DFT (PBEsol) run on Au4 Pd1 Sc1, (010) surface slab, thickness t ≈ 9 Å (ordered-cell indices) finished: a-axis length = 5.008 Å, b-axis lattice constant = 5.035 Å, mean nearest-neighbour (NN) spacing = 2.799 Å, thickness excluding van der Waals radii = 7.112 Å
r2SCAN meta-GGA run on Be3Nb (space group R-3m), W substituting for Nb (16-fold site), 1 in 12 finished: a-axis length = 4.546 Å, c-axis length = 20.98 Å, average distance from the dopant site to its 16 nearest neighbors = 2.665 Å, relative change in mean atomic volume = -0.816 %
DFT (PBEsol) run on Co1 Cu3 Ni4 (space group P3m1), Ag_{Cu} (next to 3 Co and 9 Cu), 16.7% Ag doping finished: a-axis length = 2.504 Å, c-axis length = 16.41 Å, average distance from the dopant site to its 12 nearest neighbors = 2.631 Å, relative change in mean atomic volume = 3.803 %
r2SCAN meta-GGA run on Bi1 Cl6 Cu2 Tl1 (space group R3̄), Sb_{Bi}, 1 out of 4 finished: a-axis length = 6.922 Å, c-axis length = 21.14 Å, average distance from the dopant site to its 6 nearest neighbors = 2.680 Å, relative change in mean atomic volume = -1.107 %
r2SCAN meta-GGA run on Ag1 Cd1 (space group Pm3̄m) finished: a-axis length = 3.350 Å, crystallographic density D_x = 9.733 g/cm^3, mean nearest-neighbour (NN) spacing = 2.901 Å, smallest interatomic separation = 2.901 Å [expt.: a = 3.33 Å (diffraction)]
r2SCAN meta-GGA run on monoclinic zinc diphosphide, Pb_{P} (site 3 of 4), 1 out of 16 finished: a-axis length = 8.969 Å, b-axis lattice constant = 7.332 Å, c-axis length = 7.563 Å, average distance from the dopant site to its 4 nearest neighbors = 2.659 Å, relative change in mean atomic volume = 3.080 %
r2SCAN meta-GGA run on SiC (silicon carbide) (space group P3m1), W_{Si} (site 1 of 5), 1 out of 20 finished: a-axis length = 3.095 Å, c-axis length = 12.69 Å, average distance from the dopant site to its 4 nearest neighbors = 2.021 Å, relative change in mean atomic volume = 2.007 %
r2SCAN meta-GGA run on Ir1 Ni2 Ru4 (space group P3m1), Pt_{Ru} (site 5 of 8), 12.5% Pt doping finished: a-axis length = 2.687 Å, c-axis length = 29.18 Å, average distance from the dopant site to its 12 nearest neighbors = 2.730 Å, relative change in mean atomic volume = 1.115 %